Calculated properties

CsI$_{3}$ (Pnma), (001) face, 15.1 Å slab
functional: PBE+D3(BJ)
remark: doubtful: it includes the strain energy of another functional's geometry
surface energy: 0.17 J/m2

Ruddlesden-Popper PbBa$_{2}$O$_{4}$
functional: DFT (PBEsol)
volume: 17.7 Å³/atom
measured: volume = 17.53 Å³/atom (diffraction)

4H-Au
functional: MACE-MPA-0 (machine-learned potential)
volume: 18.1 Å³/atom
measured: Au (Fm-3m): volume = 16.88 Å³/atom (293 K, diffraction)

SnHgPt (F$\bar{4}$3m)
functional: DFT (PBE)
density of states within about 0.4 eV of the Fermi level: 0.427 states/eV per atom

Bi2Te3 (R-3m), sheet, 1 layer
functional: HSE06@PBE
electron affinity: 4.12 eV
measured: Bi2Te3 (R-3m): electron affinity = 5.2 eV

Al$_{3}$In$_{3}$Se$_{4}$Te$_{2}$, freestanding sheet
functional: DFT (PBEsol)
electron effective mass: 0.24 m_e

Mo$_{3}$Nb$_{2}$HfN$_{6}$ (P$\bar{6}$m2), C atom occupying a N lattice site (C$_\text{N}$) (site 1 of 3), 16.7% C-doped
functional: PBE+SOC
density of states within about 0.4 eV of the Fermi level: 0.416 states/eV per atom

Sn$_{2}$Co, (101) thin film, film thickness ~8 Å
functional: DFT (r2SCAN)
work function: 4.37 eV

ordered Ge$_{0.5}$Si$_{0.5}$O$_{2}$ (P2/c), (001) face, 7.0 Å slab
functional: RPBE
calculated smallest direct gap: 2.764 eV

Sc2AlN3 (Immm), (001) surface, 9.2 Å film
functional: DFT (PBE)
surface energy: 2.50 J/m2

ordered GaP$_{0.5}$As$_{0.5}$ (Pmn2$_{1}$)
functional: GFN1-xTB (tight binding)
volume: 23.2 Å³/atom

Au$_{2}$SO$_{4}$ (Fddd), freestanding sheet, 2-layer-thick film
functional: r2SCAN+D3(BJ)
electron affinity: 4.14 eV

GaIn$_{5}$P$_{6}$ (Pm), Cd atom occupying an In lattice site (Cd$_\text{In}$) (site 1 of 5), substitution level 1/10
functional: PBE+D3(BJ)
remark: doubtful: it includes the strain energy of another functional's geometry
substitution energy: 1.02 eV

GeBi$_{2}$Te$_{4}$ (R$\bar{3}$m), freestanding sheet, 2-layer-thick film
functional: DFT (r2SCAN)
calculated smallest direct gap: 0.848 eV
measured: bulk GeBi2Te4 (R-3m): band gap = 0.23 eV

Mn$_{2}$CsP$_{2}$ (I4/mmm), (101) face, 7.3 Å slab
functional: DFT (PBEsol)
magnetic moment: 0.97 μB/atom

hP12-WB$_{2}$, Ta atom occupying a W lattice site (Ta$_\text{W}$), 25% Ta-doped
functional: AM05
density of states within about 0.4 eV of the Fermi level: 0.259 states/eV per atom

ordered GaSb$_{0.5}$As$_{0.25}$P$_{0.25}$ (P$\bar{4}$2m)
functional: DFT (PBE)
highest zone-centre vibration of the computed cell: 299.1 cm⁻¹
energy of mixing from Ga4As3P and Ga4Sb3P in the P-43m structure: 18.11 meV/atom

InScTe3 (Cm)
functional: r2SCAN+rVV10
remark: doubtful: the k-points may have missed a band edge, or a crossing of bands
calculated band gap: 0.18 eV

MoSSe (P$\bar{3}$m1), freestanding sheet, 4-layer-thick film
functional: HSE06@PBE
ionization potential: 5.50 eV

TiSiN$_{2}$O (Cc), (010) face, 5.8 Å slab
functional: MACE-MPA-0 (machine-learned potential)
surface energy: 1.29 J/m2

Ga3AlAs4 (P3m1), (11-20) surface, 10.0 Å film
functional: DFT (r2SCAN)
surface energy: 0.67 J/m2

CuPt-ordered InGaSb2 (R3m), (11-20) surface, 8.9 Å film
functional: optB86b-vdW
ionization potential: 4.69 eV

SrIn2 (P63/mmc)
functional: SevenNet-0 (machine-learned potential)
volume: 30.6 Å³/atom

ordered Sn$_{0.8}$Ge$_{0.2}$Se$_{0.2}$Te$_{0.8}$ (R3m), (11$\bar{2}$0) face, 4.3 Å slab
functional: DFT (PBEsol)
ionization potential: 4.52 eV

Ti$_{2}$HfN$_{3}$ (I4/mmm)
functional: PET-OMat-S (machine-learned potential)
bulk modulus: 257 GPa

pyrite-type SnO$_{2}$
functional: HSE03
calculated band gap: 2.27 eV
measured: SnO2 (phase not stated): band gap = 3.5 eV (approximate value, undoped n-type)

rocksalt InN, (001) face, 4.7 Å slab
functional: DFT (LDA)
density of states within about 0.2 eV of the Fermi level: 0.154 states/eV per atom

Ag, (001) face, 8.3 Å slab
functional: DFT (PBEsol)
work function: 4.30 eV
measured: work function = 4.64 eV (fcc, single crystal, (001) face)

ordered Ge$_{0.75}$Si$_{0.25}$O$_{2}$ (R$\bar{3}$)
functional: DFT (r2SCAN)
calculated widest gap near the Fermi level: 2.425 eV
calculated gap between filled and empty levels: 2.425 eV

WMoSTe3 (P3m1), Sb substituting for Te (site 1 of 3), 8.33% Sb
functional: rev-vdW-DF2
remark: doubtful: the moment doesn't fit the electron count, so bands are partly filled on this k-mesh
net spin moment of the cell: 0.622 μB
largest spin moment on one atom: 0.068 μB

B1 TaC, (110) face, 6.3 Å slab
functional: r2SCAN+rVV10
remark: doubtful: it includes the strain energy of another functional's geometry
surface energy: 3.76 J/m2
measured: TaC (phase not stated): mean surface energy = 1.29 J/m² (1373 K)

ordered Mg$_{0.25}$Cd$_{0.25}$Zn$_{0.5}$Se$_{0.25}$S$_{0.75}$ (Cm)
functional: DFT (PBEsol)
formation energy: -0.87 eV/atom